HSE run on AlWO4 (space group C2/m, monoclinic) finished: minimum distance from W to its nearest neighbors = 1.899 Å, longest center-to-vertex distance in the W coordination polyhedron = 2.020 Å
rVV10 run on MoTiS4 (space group R3m, rhombohedral), constrained to the ZrMoS4 lattice finished: lowest zone-centre optic mode frequency (negative when imaginary) = 25.99 1/cm
PBEsol+D3(BJ) run on AgCa2LiBr6 (space group R3, rhombohedral) finished: electron effective mass = 0.37 m₀
GGA-PBEsol run on Nb6CuAg3 (space group Amm2) (remark: doubtful: it relaxed to a cell whose proportions differ from the given one's by over 8%) finished: volume per atom = 17 Å3/atom
PET-OMat-S (machine-learned potential) run on ordered Cd0.5Hg0.5Te (space group Pmn21, orthorhombic), under 1 GPa pressure (remark: without LO-TO splitting) finished: top zone-centre optical mode = 145 1/cm
GGA-PBEsol run on AlCuY2 (space group Fm-3m, cubic) finished: volume per atom = 22 Å3/atom
GGA-PBEsol run on BiZnCu (space group F-43m, cubic), constrained to the CuSnBi lattice (remark: without LO-TO splitting) finished: top zone-centre optical mode = 97 1/cm
r2SCAN+rVV10 run on ordered MgS0.8Se0.2 (space group C2/m, monoclinic) finished: computed E_gap = 3.0 eV
HSE run on NiAg2In4 (space group R-3m) finished: computed E_gap = 0.0 eV
PET-MAD-S 1.6 (machine-learned potential) run on NbKO3 (space group P4mm, tetragonal), -3% [001] uniaxial strain finished: volume per atom = 13 Å3/atom; vs observed: unstrained NbKO3 (P4mm): volume 12.98 Å³/atom (diffraction)
HSE run on GaSc2P (space group Cmcm, orthorhombic), (001) biaxial strain, ε = -1% finished: electronic density of states near the Fermi level (within about 0.2 eV) = 0.369 states/eV per atom, E(ε) − E(0) = 2.462 meV per atom, mean in-plane stress (negative in compression) = -1.946 GPa
HISS+SOC run on NbHf3C2N2 (space group Cmmm, orthorhombic) finished: electronic density of states near the Fermi level (within about 0.2 eV) = 0.234 states/eV per atom
AM05 run on CuPd2 (space group P63/mmc, hexagonal) finished: electronic density of states near the Fermi level (within about 0.2 eV) = 1.060 states/eV per atom
optB88-vdW run on SrBaSbI (space group R3m, rhombohedral) finished: second-order elastic constant C13 = 16.14 GPa, second-order elastic constant C33 = 33.34 GPa, second-order elastic constant C44 = 16.04 GPa, VRH Poisson's ratio = 0.254, longitudinal sound speed in the polycrystalline material = 3.079 km s⁻¹, isotropic aggregate VS = 1.768 km s⁻¹
PET-OMat-S (machine-learned potential) run on ordered Ga2Te2.5Se0.5 (space group P1, triclinic) finished: isotropic aggregate VS = 1.747 km s⁻¹, elastic Debye temperature θD = 180.6 K
GGA-PBEsol run on CuAuSr2 (space group R3m, rhombohedral) finished: electrical resistivity at 300 K = 14 micro-ohm cm
GGA-PBEsol run on InGa2Al2As5 (space group I-4m2) finished: isotropic aggregate VS = 2.802 km s⁻¹, elastic Debye temperature θD = 322.6 K
MACE-MPA-0 (machine-learned potential) run on Mg2GeO4 (space group I-42m, tetragonal) finished: bulk modulus B = 78 GPa; vs observed: Mg2GeO4 (Pnma): bulk modulus 124.6 GPa (powder, synchrotron XRD in a diamond-anvil cell)
r²SCAN run on ZnAg2 (space group Fmmm, orthorhombic) finished: electronic density of states near the Fermi level (within about 0.2 eV) = 0.265 states/eV per atom, mean Fermi speed = 11.82 10⁵ m/s
HSE run on FeSc5Te6 (space group P-31m, trigonal) finished: volume per atom = 25 Å3/atom
r²SCAN run on Sb4AlNAs4 (space group I-4, tetragonal) finished: computed E_gap = 0.0 eV
GGA-PBEsol run on AlGa2ScN4 (space group Cmmm, orthorhombic), (010) plane strained biaxially by +3%, remaining dimensions unchanged (remark: doubtful: two programs disagree under PBEsol) finished: lowest zone-centre optic mode frequency (negative when imaginary) = -80.42 1/cm
r²SCAN run on ordered Mg0.5Zn0.5O (space group R-3m, rhombohedral), -0.8% [0001] uniaxial strain finished: volume per atom = 9 Å3/atom
LDA run on Sr2SiN2F2 (space group P-3m1, trigonal) finished: ε∞ (isotropic average) = 3.335, static refractive index n(0) averaged over directions = 1.826